- TiPtAl₂ (Fm3̄m): WC electronic density of states near the Fermi level (within about 0.2 eV) 0.695 states/eV per atom, avg. Fermi velocity vF 2.845 10⁵ m/s, spin polarization near the Fermi level 63.52 %, maximum spin magnetic moment on a single atom 1.434 μB
- SnSi₅Ge₆ (Cm), -1.2% uniaxial strain parallel to [100]: PET-OMAD-S (machine-learned potential) strain energy Es 1.292 meV per atom, longitudinal stress in uniaxial tension (+) or compression (−) -1.494 GPa
- Pt₂NiCu₃ (P3̄m1), under biaxial strain of -2% in the (0001) plane: GGA-PBE lattice parameter a 2.638 Å, lattice constant c 12.94 Å, density 13.62 g/cm3, average nearest-neighbor distance 2.594 Å, shortest bond length from Ni to its first coordination sphere 2.638 Å, longest Ni–X distance (X = first-shell neighbor) 2.664 Å
- La₂O₂Se (P3̄m1), under biaxial strain of -2% in the (0001) plane: GGA-PBE lattice parameter a 4.016 Å, lattice constant c 7.301 Å, density 6.330 g/cm3, average nearest-neighbor distance 2.551 Å, shortest bond length from La to its first coordination sphere 2.407 Å, longest La–X distance (X = first-shell neighbor) 2.456 Å; vs experimental value: unstrained La2O2Se (P-3m1): a = 4.07, c = 7.124 Å (diffraction)
- ordered In₀.₅Ga₀.₅S₀.₅Se₀.₅, two-dimensional structure, +1% in-plane biaxial strain: LDA CBM effective mass 0.19 m_0
- AgAu₂Sn (Pmm2), +2.4% uniaxial strain parallel to [010]: GGA-PBEsol volume 18.4 A^3/atom
- Lu2ScAlO6 (I4/m): mBJ (remark: doubtful) hole effective mass mh* harmonically averaged over directions 1.596 m_0
- TaV2MoO6 (R3): GGA-PBE lattice parameter a 4.896 Å, lattice constant c 15.34 Å, density 7.426 g/cm3, average nearest-neighbor distance 2.004 Å, shortest bond length from Ta to its first coordination sphere 2.068 Å, longest Ta–X distance (X = first-shell neighbor) 2.147 Å
- InGaAl2P4 (Pm): GFN1-xTB (tight binding) volume 22.7 A^3/atom
- CaPbSe2 (R-3m): r²SCAN (remark: doubtful: it includes the strain energy of another functional's geometry) formation energy per atom -1.47 eV atom⁻¹
- ordered Ge₀.₂₅Si₀.₇₅ (C2/m), +1.5% [100] uniaxial strain, lateral dimensions fixed: GGA-PBE average nearest-neighbor distance 2.398 Å, shortest bond length from Ge to its first coordination sphere 2.422 Å, longest Ge–X distance (X = first-shell neighbor) 2.457 Å
- CrFePt₂Ni₄ (Pmmm): GGA-PBEsol magnetic moment 0.83 μB per atom
- NaCaLaI₆ (P312): r2SCAN+rVV10 theoretical electronic band gap 3.33 eV
- Sc₂O₃ (R3̄c): r²SCAN density 3.923 g/cm3, average nearest-neighbor distance 2.065 Å, lattice parameter a 5.333 Å, lattice constant c 14.22 Å, shortest Sc–X distance (X any atom) 2.065 Å; vs experimental value: Sc2O3 (Ia-3): density 3.86 g/cm³ (calculated theoretical (pore-free) density)
- NbAg (Pm3̄m): LDA (VWN) electronic density of states near the Fermi level (within about 0.2 eV) 0.885 states/eV per atom, avg. Fermi velocity vF 3.680 10⁵ m/s
- orthorhombic ZnSiN2 (Pna21), +0.5% uniaxial strain along [100]: HSE06@PBE theoretical Eg^dir 5.208 eV
- Mg3Ti2O7 (Cmc21), +1.2% biaxial strain in the (001) plane: PET-MAD-S 1.6 (machine-learned potential) volume 10.2 A^3/atom
- α-Si₃N₄ (P31c): HSE06@PBE theoretical Eg^dir 6.254 eV; vs experimental value: optical gap 5.6 eV (powder, diffuse reflectance edge)
- KVOS (Pmm2): GGA-PBEsol magnetic moment 0.50 μB per atom
- LaY₂AlO₆ (Cm): GGA-PBE volume 14.1 A^3/atom
- HfPd₅ (F4̄3m): GGA-PBE formation energy per atom -0.40 eV atom⁻¹
- ordered LiTa₀.₅Nb₀.₅O₃ (R3), +1% uniaxial strain parallel to [0001]: GGA-PBEsol strain averaged over the two transverse directions -0.280 %
- TaSi₂C₃ (P3m1): GGA-PBEsol formation energy per atom -0.07 eV atom⁻¹
- Ba2ZrTiO6 (P4/mmm): GGA-PBEsol volume 13.6 A^3/atom
- Mg₂ZnO₃ (P3̄m1), +2% uniaxial strain parallel to [0001]: LDA volume 9.3 A^3/atom
- Co4HfZrSi4 (Cmmm): r²SCAN electronic density of states near the Fermi level (within about 0.2 eV) 0.424 states/eV per atom
- NbAsO5 (P4/nmm): MACE-MPA-0 (machine-learned potential) (remark: without LO-TO splitting) highest-frequency Γ mode without LO–TO splitting 957 cm^-1
- TaNb3C2N2 (Cm), +1% uniaxial strain along [010]: GGA-PBE electronic density of states near the Fermi level (within about 0.2 eV) 0.422 states/eV per atom
- BSb, two-dimensional structure: LDA lowest ω_opt(Γ) (< 0 if imaginary) 144.1 cm^-1
- AgNiSiO4 (P212121): r²SCAN maximum spin magnetic moment on a single atom 1.760 μB
- B₄P₂AsSb (Pmm2), -1% uniaxial strain parallel to [001]: r²SCAN strain energy Es 1.187 meV per atom, longitudinal stress in uniaxial tension (+) or compression (−) -2.687 GPa
- ZnSe (P6₃mc), at the lattice parameters of ZnS: GGA-PBEsol theoretical Eg^dir 1.958 eV; vs experimental value: unstrained ZnSe (wurtzite, P63mc): band gap 2.8 eV (0 K, direct)